PBEsol+DMFT predicts that Co3PtNi2 (space group No. 141) (biaxial ε_∥ = +2.4%, (001) plane) has a theoretical VBM–CBM gap of 0.00 eV.

PET-OMat-S (machine-learned potential) gives In3Al2Ga2Sb2As5 (space group No. 8) a lowest zone-center optical phonon frequency (negative if imaginary) of 37.05 1/cm.

HSE06+D3(BJ) gives C4H10Se (space group No. 1) (with the lattice vectors of C4H10S) a theoretical smallest direct gap of 4.423 eV and a direction-averaged hole mass m_h (harmonic mean) of 3.016 m_0.

PET-MAD-S 1.6 (machine-learned potential) predicts that WAlO4 (space group No. 71) (at 20 gigapascals) has a V/N of 9.4 Å3/atom. As measured, WAlO4 (C2/m) at ambient pressure has a volume of 9.78 Å³/atom (diffraction).

HSE12s predicts that PtSn4 (space group No. 68) has a near-Fermi-level density of states (DOS, window half-width ≈ 0.2 eV) of 0.249 states/eV per atom.

r2SCAN+D3(BJ)-ATM+SOC predicts that C4H12Br6O4Ta2 (space group P-1) has a V/N of 14.8 Å3/atom. Experiment gives it a volume of 14.38 Å³/atom (100 K, diffraction).

HSE06 predicts that In2TiF6 (space group No. 164) ([1-100] axis strained uniaxially by +2.4%) has a theoretical VBM–CBM gap of 3.97 eV.

HSE12s gives Ti4HfSiN2 (space group No. 187) a theoretical VBM–CBM gap of 0.00 eV.